Simulation summary

formula & symmetry & case & theory & remark & result & measured \\
\hline
ClHf3Se9TiZr & - & atomically thin sheet, widely separated impurity pair & DFT-PBEsol & - & density of states within about 0.4 eV of the Fermi energy 0.349 states/eV per atom; energy change ΔE on forming the pair from isolated defects 0.127 eV & - \\
monoclinic HfPtSe6Sn & No. 8 & neutral vacancy on the Se sublattice (next to 1 Hf and 2 Sn), 27-site supercell & r2SCAN+D3(BJ) & - & mean outward relaxation of the nearest neighbours around the defect 0.002 Å; max. displacement of host atoms 0.610 Å & - \\
wolframite InNbO4 & - & substitutional Ru impurity at the In site, substitution level 1/4 & DFT-HSE06 & - & computed largest gap near EF 2.224 eV; computed ε(lowest unoccupied) − ε(highest occupied) 2.224 eV; net magnetic moment of the simulation cell (spin only) 1 μ_B; maximum local spin moment 0.732 μ_B & - \\
orthorhombic Pd2SnSr5 & No. 69 & neutral Sn-on-Pd antisite, 32-atom cell, chemical potentials of the pure elements & DFT-r2SCAN & - & ΔEf -0.36 eV & - \\
monoclinic RhSnY2 & No. 11 & - & DFT-PBEsol & - & softest optical mode frequency at q = 0 (negative if unstable) 61.27 cm⁻¹ & - \\
orthorhombic MgGeN2 & Pna21 & Co substituting for Ge, 1 in 8 & DFT-PBEsol & doubtful & substitutional energy 3.53 eV & - \\
TaPd6Al & P4/mmm & In substituting for Pd (next to 4 Al and 8 Pd), 1 in 24 & DFT-HSE06 & doubtful: it includes the strain energy of another functional's geometry & substitutional energy 1.12 eV & - \\
trigonal N3U2(0001) surface & No. 164 & 11.3 Å thick & SevenNet-l3i5 (machine-learned potential) & - & surface energy σ 1.14 J/m2 & - \\
C49 Si2Ti & No. 63 & - & DFT (LDA) & - & density of states within about 0.4 eV of the Fermi energy 0.276 states/eV per atom & - \\
rhombohedral Fe2Sb3 & No. 167 & - & DFT-PBEsol & - & unit cell dimension a 6.365 Å; c lattice constant 16.03 Å; D_calc 8.449 g/cc; mean nearest-neighbour distance 2.500 Å; closest atom–atom distance 2.500 Å & - \\
CdS & Pmmn & (010) surface, 19.1 Å film & HSEsol+SOC & - & computed lowest direct band-gap energy E_dir 2.266 eV & bulk CdS (P63mc): band gap = 2.58 eV (at 1.3 K) \\
monoclinic Al3InSe4 & No. 8 & - & PET-OMat-S (machine-learned potential) & doubtful: it includes the strain energy of another functional's geometry & formation energy per atom -0.65 eV per atom & - \\
monoclinic C4Ge3Si & No. 8 & - & MACE-MPA-0 (machine-learned potential) & - & volume 12.4 Å^3/atom & - \\
monoclinic InMgSc2 & No. 12 & - & DFT-r2SCAN & - & bulk modulus B 63 GPa & - \\
trigonal BaSiSnSrZn2(11-20) surface & No. 156 & 4.4 Å thick & MACE-MPA-0 (machine-learned potential) & - & surface energy σ 0.67 J/m2 & - \\
Chevrel-phase LaMo6Se8 & - & substitutional Br impurity at the Se site (4-fold site), substitution level 1/16 & MACE-MPA-0 (machine-learned potential) & - & substitutional energy 0.56 eV & - \\